{"formula": "FeCoPdNi", "sg": "Pmm2", "xc": "MACE-MPA-0 (machine-learned potential)", "Hill shear modulus [GPa]": 84.83, "Hill-averaged Young's modulus [GPa]": 220.0, "polycrystalline Poisson's ratio ν (Hill average)": 0.297, "vL (polycrystal) [km/s]": 5.623, "transverse elastic wave velocity in the polycrystal [km/s]": 3.023, "elastic-constant Debye temperature TD [K]": 432.8}
{"formula": "CdZn2S3", "sg": "P63mc", "xc": "Stillinger-Weber (force field)", "Hill shear modulus [GPa]": 34.36, "Hill-averaged Young's modulus [GPa]": 90.42, "single-crystal elastic constant C11 [GPa]": 136.1, "single-crystal elastic constant C12 [GPa]": 56.92, "single-crystal elastic constant C13 [GPa]": 54.72, "single-crystal elastic constant C33 [GPa]": 132.0}
{"formula": "Cs2ReCl6 (cesium hexachlororhenate(IV))", "sg": "Fm-3m", "xc": "PBEsol", "Hill shear modulus [GPa]": 6.53, "Hill-averaged Young's modulus [GPa]": 16.52, "single-crystal elastic constant C11 [GPa]": 18.77, "single-crystal elastic constant C12 [GPa]": 8.17, "single-crystal elastic constant C44 [GPa]": 7.51, "maximum spin magnetic moment on a single atom [μ_B]": 2.286}
{"formula": "ordered Ta0.5Nb0.5C", "sg": "Cm", "xc": "PET-OMat-S (machine-learned potential)", "Hill shear modulus [GPa]": 170.0, "Hill-averaged Young's modulus [GPa]": 428.7}
{"formula": "rock-salt BaS", "sg": "Fm-3m", "xc": "SevenNet-0 (machine-learned potential)", "Hill shear modulus [GPa]": 21.34, "Hill-averaged Young's modulus [GPa]": 53.61, "single-crystal elastic constant C11 [GPa]": 75.90, "single-crystal elastic constant C12 [GPa]": 16.99, "single-crystal elastic constant C44 [GPa]": 17.16, "polycrystalline Poisson's ratio ν (Hill average)": 0.256}
{"formula": "4H-germanium", "case": "relaxed from P63/mmc", "xc": "PET-MAD-S 1.6 (machine-learned potential)", "Hill shear modulus [GPa]": 36.50, "Hill-averaged Young's modulus [GPa]": 90.95, "single-crystal elastic constant C11 [GPa]": 112.4, "single-crystal elastic constant C12 [GPa]": 37.60, "single-crystal elastic constant C13 [GPa]": 27.17, "single-crystal elastic constant C33 [GPa]": 128.0, "expt.": "Ge (Fd-3m): shear modulus 56.4 GPa (treated as isotropic solid), Young's modulus 138 GPa"}
{"formula": "Sc2GaN3", "sg": "P-3m1", "xc": "SevenNet-l3i5 (machine-learned potential)", "Hill shear modulus [GPa]": 78.93, "Hill-averaged Young's modulus [GPa]": 208.1, "single-crystal elastic constant C11 [GPa]": 345.2, "single-crystal elastic constant C12 [GPa]": 136.1, "single-crystal elastic constant C13 [GPa]": 95.30, "single-crystal elastic constant C33 [GPa]": 372.2}
{"formula": "half-Heusler HfPtGe", "xc": "PET-MAD-S 1.6 (machine-learned potential)", "Hill shear modulus [GPa]": 54.25, "Hill-averaged Young's modulus [GPa]": 145.7, "single-crystal elastic constant C11 [GPa]": 202.0, "single-crystal elastic constant C12 [GPa]": 130.3, "single-crystal elastic constant C44 [GPa]": 71.65, "polycrystalline Poisson's ratio ν (Hill average)": 0.343}
{"formula": "Sb2Te3 (diantimony tritelluride)", "sg": "R-3m", "xc": "SevenNet-0+D3(BJ) (machine-learned potential)", "Hill shear modulus [GPa]": 12.20, "Hill-averaged Young's modulus [GPa]": 33.45, "single-crystal elastic constant C11 [GPa]": 62.70, "single-crystal elastic constant C12 [GPa]": 31.09, "single-crystal elastic constant C13 [GPa]": 36.34, "single-crystal elastic constant C33 [GPa]": 56.93, "expt.": "shear modulus 18 GPa (polycrystal, 300 K, resonant ultrasound), Young's modulus 45 GPa (polycrystal, 300 K, resonant ultrasound)"}
{"formula": "Na2ZrMoO6", "sg": "R3", "xc": "PET-OMAD-S (machine-learned potential)", "Hill shear modulus [GPa]": 55.69, "Hill-averaged Young's modulus [GPa]": 143.5, "single-crystal elastic constant C11 [GPa]": 202.8, "single-crystal elastic constant C12 [GPa]": 73.25, "single-crystal elastic constant C13 [GPa]": 70.31, "single-crystal elastic constant C33 [GPa]": 182.8}
{"formula": "KSbO3", "sg": "R-3", "xc": "LDA", "Hill shear modulus [GPa]": 36.75, "Hill-averaged Young's modulus [GPa]": 95.57, "single-crystal elastic constant C11 [GPa]": 177.3, "single-crystal elastic constant C12 [GPa]": 85.90, "single-crystal elastic constant C13 [GPa]": 34.89}
{"formula": "ZnSiN2 (zinc silicon nitride)", "sg": "P-6m2", "xc": "MACE-MPA-0 (machine-learned potential)", "Hill shear modulus [GPa]": 74.12, "Hill-averaged Young's modulus [GPa]": 198.6, "single-crystal elastic constant C11 [GPa]": 246.2, "single-crystal elastic constant C12 [GPa]": 182.7, "single-crystal elastic constant C13 [GPa]": 169.2, "single-crystal elastic constant C33 [GPa]": 341.8}
{"formula": "RuCoNi2Si8", "sg": "P4mm", "xc": "PET-OMat-S (machine-learned potential)", "Hill shear modulus [GPa]": 45.04, "Hill-averaged Young's modulus [GPa]": 122.9, "single-crystal elastic constant C11 [GPa]": 203.0, "single-crystal elastic constant C12 [GPa]": 106.3, "single-crystal elastic constant C13 [GPa]": 137.2, "single-crystal elastic constant C33 [GPa]": 196.8}
{"formula": "hexagonal close-packed aluminium", "xc": "MEAM (force field)", "Hill shear modulus [GPa]": 32.17, "Hill-averaged Young's modulus [GPa]": 84.84, "single-crystal elastic constant C11 [GPa]": 129.4, "single-crystal elastic constant C12 [GPa]": 60.14, "single-crystal elastic constant C13 [GPa]": 49.89, "single-crystal elastic constant C33 [GPa]": 124.8, "expt.": "Al (Fm-3m): shear modulus 25 GPa, Young's modulus 70 GPa (thin rod)"}
{"formula": "gallium(III) antimonide-I", "xc": "MS2", "Hill shear modulus [GPa]": 33.05, "Hill-averaged Young's modulus [GPa]": 82.58, "single-crystal elastic constant C11 [GPa]": 85.99, "single-crystal elastic constant C12 [GPa]": 39.39, "single-crystal elastic constant C44 [GPa]": 41.77, "expt.": "shear modulus 35.4 GPa (zincblende, isotropic polycrystal average), Young's modulus 76 GPa (sphalerite), C11 88.34 GPa (single crystal, 300 K), C12 40.3 GPa (cubic), C44 43.2 GPa (ZnS type, single crystal, adiabatic)"}
{"formula": "ScInN2", "sg": "R-3m", "xc": "PET-OMat-S (machine-learned potential)", "Hill shear modulus [GPa]": 94.41, "Hill-averaged Young's modulus [GPa]": 240.3, "single-crystal elastic constant C11 [GPa]": 342.0, "single-crystal elastic constant C12 [GPa]": 107.1, "single-crystal elastic constant C13 [GPa]": 92.45, "single-crystal elastic constant C33 [GPa]": 320.2}
{"formula": "hexagonal cadmium(II) telluride", "xc": "PET-MAD-S 1.6 (machine-learned potential)", "Hill shear modulus [GPa]": 13.29, "Hill-averaged Young's modulus [GPa]": 35.70, "single-crystal elastic constant C11 [GPa]": 57.20, "single-crystal elastic constant C12 [GPa]": 30.61, "single-crystal elastic constant C13 [GPa]": 25.35, "single-crystal elastic constant C33 [GPa]": 64.86, "expt.": "CdTe (F-43m): shear modulus 14.2 GPa, Young's modulus 38.1 GPa (literature aggregate value)"}
{"formula": "GeW2", "sg": "I4/mmm", "xc": "PET-OMAD-S (machine-learned potential)", "Hill shear modulus [GPa]": 83.04, "Hill-averaged Young's modulus [GPa]": 224.5, "single-crystal elastic constant C11 [GPa]": 314.7, "single-crystal elastic constant C12 [GPa]": 227.8, "single-crystal elastic constant C13 [GPa]": 206.2, "single-crystal elastic constant C33 [GPa]": 365.4}
{"formula": "2H β-gallium monoselenide", "xc": "LDA", "Hill shear modulus [GPa]": 18.55, "Hill-averaged Young's modulus [GPa]": 46.68, "ΔE (vs. P-6m2 phase) [meV per atom]": 0.53}
{"formula": "ordered CuIn0.5Al0.5O2", "sg": "P-3m1", "xc": "MACE-MPA-0 (machine-learned potential)", "Hill shear modulus [GPa]": 42.74, "Hill-averaged Young's modulus [GPa]": 115.5, "single-crystal elastic constant C11 [GPa]": 172.8, "single-crystal elastic constant C12 [GPa]": 81.47, "single-crystal elastic constant C13 [GPa]": 87.90, "single-crystal elastic constant C33 [GPa]": 378.4}
{"formula": "Ba2ZrRuO6", "sg": "C2/m", "xc": "MACE-MPA-0 (machine-learned potential)", "Hill shear modulus [GPa]": 59.33, "Hill-averaged Young's modulus [GPa]": 154.4, "polycrystalline Poisson's ratio ν (Hill average)": 0.301, "vL (polycrystal) [km/s]": 5.720, "transverse elastic wave velocity in the polycrystal [km/s]": 3.052, "elastic-constant Debye temperature TD [K]": 414.6}
{"formula": "PrMnO2S", "sg": "P4/mmm", "xc": "PET-OMat-S (machine-learned potential)", "Hill shear modulus [GPa]": 54.37, "Hill-averaged Young's modulus [GPa]": 141.7, "single-crystal elastic constant C11 [GPa]": 206.6, "single-crystal elastic constant C12 [GPa]": 125.3, "single-crystal elastic constant C13 [GPa]": 50.18, "single-crystal elastic constant C33 [GPa]": 222.5}
{"formula": "FePtNi2", "sg": "Pmma", "xc": "PET-OMat-S (machine-learned potential)", "Hill shear modulus [GPa]": 92.75, "Hill-averaged Young's modulus [GPa]": 236.1, "polycrystalline Poisson's ratio ν (Hill average)": 0.273, "vL (polycrystal) [km/s]": 4.910, "transverse elastic wave velocity in the polycrystal [km/s]": 2.745, "elastic-constant Debye temperature TD [K]": 392.8}
{"formula": "W3AlC2", "sg": "P6_3/mmc", "xc": "PET-OMat-S (machine-learned potential)", "Hill shear modulus [GPa]": 101.8, "Hill-averaged Young's modulus [GPa]": 266.4, "single-crystal elastic constant C11 [GPa]": 356.2, "single-crystal elastic constant C12 [GPa]": 140.0, "single-crystal elastic constant C13 [GPa]": 190.7, "single-crystal elastic constant C33 [GPa]": 326.2}
{"formula": "TlGaSeTe", "sg": "Fmmm", "xc": "PET-OMAD-S (machine-learned potential)", "Hill shear modulus [GPa]": 12.34, "Hill-averaged Young's modulus [GPa]": 32.11}
{"formula": "InGaAlAs3", "sg": "P3m1", "xc": "GFN1-xTB (tight binding)", "Hill shear modulus [GPa]": 18.93, "Hill-averaged Young's modulus [GPa]": 51.39, "single-crystal elastic constant C11 [GPa]": 93.81, "single-crystal elastic constant C12 [GPa]": 46.28, "single-crystal elastic constant C13 [GPa]": 41.01, "single-crystal elastic constant C33 [GPa]": 95.54}
{"formula": "ordered Mg0.5Hg0.5O", "sg": "P3m1", "xc": "MACE-MPA-0 (machine-learned potential)", "Hill shear modulus [GPa]": 19.64, "Hill-averaged Young's modulus [GPa]": 54.66, "single-crystal elastic constant C11 [GPa]": 109.4, "single-crystal elastic constant C12 [GPa]": 61.95, "single-crystal elastic constant C13 [GPa]": 60.43, "single-crystal elastic constant C33 [GPa]": 192.9}
{"formula": "AlScO3", "sg": "Pm-3m", "xc": "PET-OMat-S (machine-learned potential)", "Hill shear modulus [GPa]": 126.6, "Hill-averaged Young's modulus [GPa]": 315.4, "single-crystal elastic constant C11 [GPa]": 384.7, "single-crystal elastic constant C12 [GPa]": 117.6, "single-crystal elastic constant C44 [GPa]": 122.2, "polycrystalline Poisson's ratio ν (Hill average)": 0.246, "expt.": "AlScO3 (perovskite, Pnma): shear modulus 140 GPa (isotropic aggregate)"}
{"formula": "Fe2Pt3Ni3", "sg": "Pmmm", "xc": "PET-OMat-S (machine-learned potential)", "Hill shear modulus [GPa]": 91.84, "Hill-averaged Young's modulus [GPa]": 222.2}
{"formula": "Sc2YN3", "sg": "C2/m", "xc": "SevenNet-0 (machine-learned potential)", "Hill shear modulus [GPa]": 102.5, "Hill-averaged Young's modulus [GPa]": 261.1}
{"formula": "ZnTi", "sg": "Pm-3m", "case": "using the ZnLi cell parameters", "xc": "PET-MAD-S 1.6 (machine-learned potential)", "Hill shear modulus [GPa]": 35.47, "Hill-averaged Young's modulus [GPa]": 98.04, "single-crystal elastic constant C11 [GPa]": 150.0, "single-crystal elastic constant C12 [GPa]": 132.9, "single-crystal elastic constant C44 [GPa]": 81.72, "polycrystalline Poisson's ratio ν (Hill average)": 0.382}
{"formula": "Sr2PNbO6", "sg": "P4/mmm", "xc": "SevenNet-l3i5 (machine-learned potential)", "Hill shear modulus [GPa]": 74.90, "Hill-averaged Young's modulus [GPa]": 192.8, "single-crystal elastic constant C11 [GPa]": 281.6, "single-crystal elastic constant C12 [GPa]": 88.42, "single-crystal elastic constant C13 [GPa]": 84.38, "single-crystal elastic constant C33 [GPa]": 282.2}